First-principles data

orthorhombic TlPbOF (space group No. 26); DD-r²SCANH with spin-orbit coupling; excess of the least direct gap over the band gap by DD-r2SCANH 0.50 eV
Rb2HfF6 (space group P-3m1); HSE06; calculated band gap 9.7 eV
rhombohedral LiPd2Ag2 (space group No. 166), compare: mixture; RPBE against the same mixture; energy in RPBE above the mixture of its competing phases 39 meV per atom
cubic Cs2TiBr6 (space group No. 225), gap: G0W0; the Bethe-Salpeter equation (on r²SCAN's bands, from G0W0's gap); calculated photon energy of the first bright exciton (counted from G0W0's gap) 2.70 eV
thortveitite-type In2Si2O7; HSE06; calculated band gap 4.8 eV
β-VO(PO4) (space group Pnma); r²SCAN, of the electrons alone, at long wavelengths; refractive index 2.037; birefringence 0.355
tetragonal Li2PdH2 (space group No. 139); r2SCAN; highest vibration at Γ, without the longitudinal shift 1809 cm⁻¹; lowest optical vibration 260 cm⁻¹; frequency of H in step with its own copies 1056 cm⁻¹
tetragonal Lu4RuIr (space group No. 123); r2SCAN; formation energy -0.6 eV/atom
tetragonal RbGaH4 (space group No. 141); r2SCAN; density 2.70 g/cm³; energy above competing phases 7 meV/atom; cohesive energy 2.41 eV/atom
NdNi2As2 (space group I4/mmm), no spin; r2SCAN; volume 17 Å³/atom [experimental value: NdNi2As2 (P4/nmm): volume 16.15 Å³/atom (diffraction)]
tetragonal K2InBr3 (space group No. 139); vdW-DF-cx; density 3.38 g/cm³; energy above competing phases 17 meV/atom
orthorhombic ZnSiAsP (space group No. 24); HSE06; calculated least direct gap 1.84 eV
rhombohedral ReAsO6 (space group No. 148); r2SCAN; static dielectric constant 57
tetragonal In2TeSe2 (space group No. 109); PBEsol; formation energy -0.4 eV/atom
zircon-type ErPO4; r2SCAN; density 6.25 g/cm³; energy above competing phases -177 meV/atom
rhombohedral Pb2TeI2 (space group No. 166), temperature: 300, bands: hse06, carriers: holes, doping: 19; perturbation theory (r²SCAN); electronic permittivity, as AMSET was given it 8.8
tetragonal ordered K0.5Li0.5F (space group No. 122); r2SCAN; formation energy -3.0 eV/atom
Tl2(C3H6)(B12H12) (space group P1); r²SCAN+rVV10; magnetic moment 0.0 μB/atom
tetragonal CsAgSe (space group No. 129); HSE06+D3; volume 28 Å³/atom
příbramite (CuSbSe2) (space group No. 62); r²SCAN+D4, averaged at 300 K; mean hole mass 0.46 mₑ
tetragonal ordered Mg0.5Zn0.5O (space group No. 141); r2SCAN; electron effective mass 0.31 m_e
alpha-CsCl (space group No. 221); HSE06, on the structure from r²SCAN+rVV10, of the electrons alone, at long wavelengths; birefringence in HSE06 0.000; refractive index in HSE06 1.656 [experimental value: refractive index 1.606 (cubic, single crystal, at 10000 nm, 298 K)]
trigonal Ga6S7 (space group No. 156); r2SCAN; density 3.74 g/cm³; cohesive energy 3.66 eV/atom
rhombohedral Bi2MnTe4 (space group No. 166); r²SCAN+rVV10; density-of-states mass of the electrons 1.05 mₑ; electron mass in the lightest direction 0.31 mₑ; electron mass in the heaviest direction 1.01 mₑ; electrons' distance to the next band at their edge 0.26 eV; density-of-states mass of the holes 0.69 mₑ; hole mass in the lightest direction 0.63 mₑ